Simulation summary

cuprite Cu2O, (1 1 1) surface, 7.5 Å film by GGA-PBE => electron affinity (EA) 4.31 eV; vs measured: Cu2O (cuprite, Pn-3m): electron affinity = 3.2 eV
NaSbSeTe (R3m, no. 160), (11-20) surface, 10.6 Å film by DFT-LDA => electron affinity (EA) 4.06 eV
ordered Mg0.5Zn0.5Se (R3m, no. 160), (11-20) surface, 6.1 Å film by GGA-PBEsol => electron affinity (EA) 3.55 eV
zirconium tin sulfide (ZrSn2S6) (C2/m, no. 12), nanosheet, 2 layers by HSE06@PBE => electron affinity (EA) 5.36 eV